Computed values

Crystal, Space group, System, observed, Functional, Remark, Atomic volume [Å^3/atom]
Ca3YTe4, Cmmm, -, -, PET-OMAD-S (machine-learned potential), -, 30
WTi2S2Se4, P3m1, -, -, r2SCAN+D3(BJ), -, 21
Ga3AlBSb5, R3m, -, -, PET-OMat-S (machine-learned potential), -, 28
hexagonal yttrium disilicide, -, -, volume 17.71 Å³/atom (diffraction), DFT-r2SCAN, -, 19
NbS, P63/mmc, started as wurtzite, NbS (P-6m2): volume 15.55 Å³/atom (diffraction), DFT-r2SCAN, -, 19
Pd6BiAs, R-3m, uniaxial [0001] strain of +0.75%, -, DFT-r2SCAN, -, 16
triiron aluminide, Fm-3m, -, -, DFT-r2SCAN, doubtful, 12
CaGaP2O8, C2/m, -, -, DFT-PBEsol, -, 12
A15 V3Sn, Pm-3n, -, volume 15.23 Å³/atom (diffraction), DFT-HSE06, -, 15
Mn2Pd3Ge, P-3m1, at 6 gigapascals, -, MS-PBEl, -, 14
Ca4N2Se, Cmcm, at 15 gigapascals, -, DFT-PBEsol, -, 16
Sr2YO3, P-3m1, "P3m1 site ordering, fraction of unlike pairs = 17%", -, DFT-PBEsol, -, 15
Cr2Ir, Fd-3m, "biaxial ε∥ = +1%, (001) plane", -, DFT-r2SCAN, -, 12
BaPbHf2O6, Fm-3m, -, -, DFT-PBEsol, -, 14
Cs2MoOBr5, I4mm, -, -, DFT-PBEsol, -, 33
Ba2CdS3, Pnma, -, volume 27.77 Å³/atom (diffraction), DFT-HSE06, -, 29
Cs2CuRhF6, Fm-3m, -, -, DFT-HSE06, -, 16
Pt2VNiGe2, P-4m2, -, -, MACE-MPA-0 (machine-learned potential), -, 15
FeRh3Al2, P4/mmm, -0.8% biaxial strain in the (001) plane, -, PET-OMat-S (machine-learned potential), -, 13
TiNi4Au, F-43m, at 10 gigapascals, -, DFT-r2SCAN, -, 12
TiCoGeSi, Pmn2_1, -, -, DFT-PBEsol, -, 13
VTiTaGe3, Imm2, at 15 gigapascals, -, DFT-PBEsol, -, 15
PdPt2PTe, P21/m, -, -, DFT-PBEsol, -, 18
ordered W1.5Mo0.5Si, Fmm2, -, -, DFT-PBEsol, -, 14
Bi3SbTe6, R-3m, "R-3m site ordering, fraction of unlike pairs = 17%", -, GFN1-xTB (tight binding), -, 30
In4Al3NAs6, R3m, "biaxial ε∥ = +4.5%, (0001) plane", -, DFT-r2SCAN, -, 26
MgLaAlO4, Aem2, -, -, DFT-r2SCAN, -, 13
YAl3B4O12, R32, at 16 gigapascals, YAl3B4O12 (R32) at ambient pressure: volume 9.02 Å³/atom (diffraction), DFT-PBEsol, -, 8
Y2BiS2, I4/mmm, -, -, MACE-MPA-0 (machine-learned potential), -, 28
Zr2HfCu3, P4/mmm, -, -, DFT-r2SCAN, -, 17
Ta3NbW2C3, P3m1, P3m1 order with 0% unlike pairs, -, DFT-r2SCAN, -, 13
NbV3Co4Si4, Pm, -, -, DFT-PBEsol, -, 12